PtNi2Ga (I-4m2) | PBEsol | bulk modulus K: 219 GPa
Ga2In2AsSb3 (R3m) | r2SCAN | min. optical phonon freq. at Γ (imag. as negative): 31.67 1/cm
Ta2Fe (P-3m1, #164), under an applied pressure of 2.5 GPa | HSE06 | mean atomic volume: 15.2 Å^3/atom
Co4SiGe (Imma), on the lattice of Pd4SiGe | PBEsol (remark: without LO-TO splitting) | highest phonon wavenumber at q = 0 (without LO–TO splitting): 270 1/cm
Cu2BiAlOSe3 (P1, #1) | HSE06 | formation enthalpy: -0.71 eV per atom
Cs2LaAgBr6 (Fm-3m, #225) | PBEsol (remark: without LO-TO splitting) | highest phonon wavenumber at q = 0 (without LO–TO splitting): 182 1/cm
Ti2NbMo3 (Pm, #6) | SOGGA | DOS near E_F (about ±0.4 eV): 0.920 states/eV per atom
V3C (Cmcm, #63) | PBEsol | min. optical phonon freq. at Γ (imag. as negative): 201.1 1/cm | total EPC strength λ: 0.331 | electronic MFP λ_e (T = 300 K): 6.035 nm
Ba2SrH3O3Br3 (R3, #146), under uniaxial strain of +2% in the [11-20] direction | DD-r2SCANH | calculated band gap E_g: 7.09 eV
barium thioaluminate (BaAl2S4) (Cccm, #66) | r2SCAN+D4 | electron effective mass: 0.68 m0
Cd2AsI (I-42d, #122), under an applied pressure of 1 GPa | HSE06 | calculated band gap E_g: 1.51 eV
Cs2RbRhF6 (R-3, #148) | r2SCAN (remark: without LO-TO splitting) | highest phonon wavenumber at q = 0 (without LO–TO splitting): 541 1/cm
AlRhF6 (R-3, #148) | PET-MAD-S 1.6+D3(BJ) (machine-learned potential) | formation enthalpy: -2.81 eV per atom
Na2MgZnSbAs (Pmm2, #25) | BLYP+D3 (remark: doubtful: the cell and its end members may not have kept one structure) | excess enthalpy over a mechanical mixture of P-4m2 Na2MgZnAs2 and P-4m2 Na2MgZnSb2: 12.45 meV/atom
Ta2Nb2AsN3 (Pmm2, #25), +1.6% biaxial strain parallel to (001) | PBEsol (remark: without LO-TO splitting) | highest phonon wavenumber at q = 0 (without LO–TO splitting): 539 1/cm
Ag2GeCdCl6 (R3, #146) | PBEsol (remark: without LO-TO splitting) | highest phonon wavenumber at q = 0 (without LO–TO splitting): 249 1/cm
In2SiGeS6 (Cm, #8) | MACE-MPA-0+D3(BJ) (machine-learned potential) | Hill shear modulus: 16.53 GPa | isotropic Young's modulus in the Voigt–Reuss–Hill (VRH) scheme: 43.00 GPa | highest Gamma-point phonon wavenumber of the calculated cell: 468.4 1/cm | excess enthalpy over a mechanical mixture of C2/m InGeS3 and C2/m InSiS3: 1.707 meV/atom | Poisson's ratio (Voigt–Reuss–Hill average): 0.300
Ga5NP4 (I-4) | PET-OMAD-S (machine-learned potential) | formation enthalpy: -0.38 eV per atom
LiCu3 (R-3m, #166) | PBEsol | DOS near E_F (about ±0.4 eV): 0.286 states/eV per atom | highest Gamma-point phonon wavenumber of the calculated cell: 441.0 1/cm
YGaF6 (Fm-3m, #225) | DD-r2SCANH | calculated band gap E_g: 13.13 eV
Zr2Se (P-3m1, #164) | PBEsol | min. optical phonon freq. at Γ (imag. as negative): 130.9 1/cm
LaCu2GeSi (I4mm, #107) | r2SCAN+rVV10 | mean atomic volume: 17.4 Å^3/atom
HgRhNiIn (F-43m, #216) | MACE-MPA-0 (machine-learned potential) (remark: without LO-TO splitting) | highest phonon wavenumber at q = 0 (without LO–TO splitting): 158 1/cm
scandium monotelluride (ScTe) (P4/nmm, #129) | PBEsol | mean atomic volume: 24.2 Å^3/atom; vs observed: ScTe (P63/mmc): volume 24.71 Å³/atom (293 K, diffraction)
NaZnSeH (R-3m, #166), +1.5% biaxial strain parallel to (11-20) | rev-vdW-DF2 | strain energy: 1.438 meV/atom | mean biaxial stress (tension positive): 0.891 GPa
Cd2Mg2SSe3 (P3m1, #156) | PBEsol | single-crystal elastic constant C13: 37.76 GPa | single-crystal elastic constant C33: 78.17 GPa | single-crystal elastic constant C44: 13.56 GPa | Poisson's ratio (Voigt–Reuss–Hill average): 0.366 | polycrystalline longitudinal sound velocity: 4.095 km/s | shear sound speed (polycrystalline): 1.884 km/s
RhIn2 (Fm-3m, #225) | LDA (remark: doubtful: it includes the strain energy of another functional's geometry) | formation enthalpy: -0.31 eV per atom
VRh7 (Fm-3m, #225) | HSE06 | Poisson's ratio (Voigt–Reuss–Hill average): 0.243 | polycrystalline longitudinal sound velocity: 6.679 km/s | shear sound speed (polycrystalline): 3.890 km/s | Θ_D (elastic): 541.5 K
Cd3AsClI2 (Pm, #6) | PBEsol | formation enthalpy: -0.57 eV per atom
MoPt2-type VNi2, uniaxial [001] strain of +3%, laterally clamped | r2SCAN | average distance from each atom to its closest neighbor: 2.503 Å | shortest Ni nearest-neighbour distance: 2.503 Å | longest Ni–X distance (X = first-shell neighbor): 2.598 Å
Ba3BrCl5 (Amm2, #38) | r2SCAN | crystallographic density D_x: 4.040 g cm⁻³ | average distance from each atom to its closest neighbor: 3.150 Å | unit cell dimension a: 4.695 Å | lattice constant b: 14.00 Å | lattice parameter c: 8.368 Å | avg. distance from Br to its 4 NNs: 3.223 Å
Tl2H2I3Br (Fmm2, #42), +1% biaxial strain parallel to (001) | HSE06 (remark: without LO-TO splitting) | highest phonon wavenumber at q = 0 (without LO–TO splitting): 1553 1/cm